Calculated properties

Q: What does r2SCAN give for CoPt2 in P-3m1?
A: The modulus of elasticity in shear is 91 GPa and the tensile modulus is 241 GPa.

Q: What does r2SCAN give for a (010)-oriented surface of Mo3Ni11C2 in Cmmm, #65 (spin polarization neglected)?
A: The surface energy σ is 1.01 J/m².

Task: estimate the r2SCAN result for Mo2GeB2 in P4/mbm, #127.
Answer: calculated density 8.66 g/cm³, energy above the convex hull of competing phases 342 meV/atom, atomisation energy per atom 5.56 eV/atom and electronic DOS g(EF) 0.38 per eV per atom

Q: What does r2SCAN+rVV10 give for the (001) surface of K19BaO(CN2)8F3 in C2?
A: The surface energy σ is 0.35 J/m².

Task: estimate the r2SCAN result for RbSc4Zr3N8 in P63/mmc.
Answer: bulk modulus K 179 GPa

Task: estimate the r2SCAN+rVV10 result for Cs2Ca6Au2PbSb3 in P4mm, #99.
Answer: V/N 32.7 Å³/atom

Task: estimate the r2SCAN+U result for orthorhombic lithium titanyl phosphate.
Answer: heat of formation -2.89 eV/atom

Q: What does r2SCAN give for LiHF2 in R-3m?
A: The V/N is 8.3 Å³/atom.

Q: What does r2SCAN+rVV10 give for TlSi6 in P-3m1, #164?
A: The mean specific surface energy of the Wulff polyhedron is 0.45 J/m², the percentage of total facet area from the dominant form in the equilibrium morphology is 76 %, the Wulff shape flatness is 5.96, the equilibrium crystal shape (ECS) elongation is 1, the sphericity of the Wulff shape is 0.56 and the nanoparticle formation energy (size 5 nm) is 0.217 eV/atom.

Q: What does HSE06 give for Ca4Al6O12(O2) in Fmm2, #42?
A: The V/N is 14.8 Å³/atom.

Task: estimate the HSE06, as a correction to r2SCAN+rVV10 result for a (0001)-oriented surface of Sr4Te3Cl2 in P-3m1, #164.
Answer: HSE06 ionization potential of the most stable surface 5.58 eV and EA (HSE06) 2.77 eV

Task: estimate the r2SCAN result for Ti4N5H in I4, #79.
Answer: bulk modulus K 245 GPa

Task: estimate the optB86b-vdW result for Cs2MgBeAs2 in Ibam, #72.
Answer: heat of formation -0.54 eV/atom

Task: estimate the r2SCAN result for Cu3MoAsSe3 in I-43m, #217.
Answer: calculated density 5.70 g/cm³ and atomisation energy per atom 3.80 eV/atom

Q: What does r2SCAN give for Co4Ge in R-3m, #166?
A: The modulus of elasticity in shear is 77 GPa and the tensile modulus is 202 GPa.

Task: estimate the r2SCAN result for Mg2Cu in I4/mcm, #140.
Answer: net magnetization 0.00 μ_B/atom

Task: estimate the r2SCAN result for Mg5Zn2O7 in Pmmn.
Answer: calculated density 4.59 g/cm³, energy above the convex hull of competing phases 30 meV/atom and atomisation energy per atom 4.80 eV/atom

Task: estimate the r2SCAN result for the (111) surface of Cu2ThTi2O7 in P42212.
Answer: surface energy σ 1.07 J/m²

Measurements on In7Te10 (R32) find a volume of 35.52 Å³/atom (diffraction).
Task: estimate the r2SCAN+rVV10 result for In7Te10 in R32, #155.
Answer: V/N 36.3 Å³/atom

Task: estimate the r2SCAN result for Ca3PbSe4 in I4/mmm.
Answer: high-frequency dielectric constant ε∞ (r2SCAN) 7.26

Task: estimate the r2SCAN result for Ti14W4B4C17 in P-3m1, #164.
Answer: bulk modulus K 286 GPa

Task: estimate the r2SCAN result for Sc4SeS4 in P-1, #2.
Answer: calculated band-gap energy 0.00 eV

Task: estimate the r2SCAN result for Cu24PbGe7 in Imm2, #44.
Answer: net magnetization 0.00 μ_B/atom

Task: estimate the r2SCAN+rVV10 result for PdAlTe2 in R-3m, #166.
Answer: V/N 25.6 Å³/atom